crystal; space group; method; result; measured
triclinic ZnMoO4 (zinc molybdenum oxide); P-1; DD-RSH-CAM with spin-orbit coupling; calculated energy band gap 7.1 eV; optical gap = 3.96 eV (roughly, as the cut-off of a 2 mm thickness, at an unstated temperature, by optical transmission, on a single crystal)
orthorhombic Tl2MoO6 (thallium molybdenum oxide); Aea2; DFT-r2SCAN; volume per atom 13 A^3/atom; -